DFT results

| crystal | space group | case | method | remark | result | observed |
|---|---|---|---|---|---|---|
| HfPd4Zn5 | P4/mmm, #123 | (110) surface, 6.5 Å film | PBEsol | doubtful | density of states within about 0.2 eV of the Fermi energy 0.411 states/eV per atom | - |
| LaAg2Sn2 | I4/mmm | - | HSE06 | - | density of states within about 0.4 eV of the Fermi energy 0.227 states/eV per atom | - |
| Zn8SSe7 | P1, #1 | neutral selenium self-interstitial, 32-atom cell, from the pure elements | AM05 | doubtful: it includes the strain energy of another functional's geometry | defect formation energy 2.1 eV | - |
| IrPtNi2Al4 | C2/m, #12 | - | r2SCAN | - | theoretical density 9.796 g/cm^3; mean nearest-neighbor separation 2.525 Å; average distance from Ir to its 8 nearest neighbors 2.556 Å | - |
| Y3Rh2AuZn3 | P31m, #157 | neutral rhodium-site vacancy, 27-atom cell | r2SCAN | - | density of states within about 0.4 eV of the Fermi energy 0.590 states/eV per atom | - |
| brannerite-type ZnV2O6 | - | - | LDA | - | calculated energy gap 2.1 eV | band gap = 2.09 eV (powder, diffuse reflectance) |
| FePtCu2 | I-4m2, #119 | palladium replacing platinum, 1 in 8 | r2SCAN | - | ΔE_sub 0.5 eV | - |
| Pd3Cu3In2 | Pmmm, #47 | germanium replacing indium, 1 in 8 | BEEF-vdW | - | density of states within about 0.4 eV of the Fermi energy 0.364 states/eV per atom | - |
| Tb2BiO2 | I4/mmm, #139 | (101) surface, 3.7 Å film | r2SCAN | - | calculated energy gap 0.0 eV | - |
| HfNbN2 | Pbcm, #57 | neutral niobium-on-hafnium antisite defect, 32-atom cell | PBEsol | - | density of states within about 0.4 eV of the Fermi energy 0.313 states/eV per atom | - |
| Cd6STe5 | P3m1 | - | HISS | - | calculated max. energy gap near E_F 1.514 eV; calculated E_gap (HOMO-LUMO) 1.514 eV | - |
| V3Cr3Ge2 | R32, #155 | (10-10) surface, 3.8 Å film | PBEsol | - | mean nearest-neighbor separation 2.306 Å; film thickness (nucleus to nucleus) 2.537 Å; shortest interatomic distance 2.155 Å | - |
| Rb2TlTb3S6 | C2/m | - | MACE-MPA-0+D3(BJ) (machine-learned potential) | - | shear modulus (VRH average) 26.67 GPa; Young's modulus (Voigt–Reuss–Hill average) 66.38 GPa; maximum phonon frequency at Γ (simulation cell) 269.9 1/cm; Poisson's ratio (Voigt–Reuss–Hill average) 0.244; longitudinal sound velocity v_l (polycrystalline) 3.802 km s⁻¹; aggregate shear-wave velocity V_S 2.212 km s⁻¹ | - |
| CV2 | Pbcn, #60 | (001) surface, 10.0 Å film | r2SCAN+D3(BJ) | - | workfunction 3.3 eV | - |
| Pb3S2I2 | - | (110) slab, about 12 Å thick (on the ordered crystal's own axes) | HSE06 | - | valence band maximum below the vacuum level 5.7 eV | - |
| Sn2SSe3 | R-3m, #166 | 2D sheet, 1 layer | r2SCAN+rVV10 | - | valence band maximum below the vacuum level 6.5 eV | - |